Crystal  Symmetry  System  Theory  Remark  Theoretical band gap [eV]  observed
MnPt3  P4/mmm  -  AM05  not the ground state  0.00  -
HfVO4  P21  -  PBEsol+U  -  0.00  -
InGaZnO4  R3m  -  RPBE  -  1.28  InGaZnO4 (R-3m): band gap = 3.27 eV (powder, optical gap)
GaAlO3  Cm  pressure: 20 GPa  PBE0@PBE  -  6.24  GaAlO3 (alloy, R-3c): band gap = 6.45 eV (film, XPS energy-loss onset)
ThPt5  P6/mmm  on the lattice of ThCo5  optB86b-vdW  -  0.00  unstrained ThPt5 (phase not stated): band gap = 0 eV (a metal, no gap)
2H-SnS2  P-3m1  -1% biaxial strain in the (0001) plane  GW (G0W0 from PBE)  -  2.18  unstrained SnS2 (P-3m1): band gap = 2.29 eV (300 K, piezoreflectance)
Sc2InN3  P-3m1  -  AM05  -  0.45  -
ZrTi6N7  C2/m  +1.6% biaxial strain in the (001) plane  vdW-DF-cx  -  0.00  -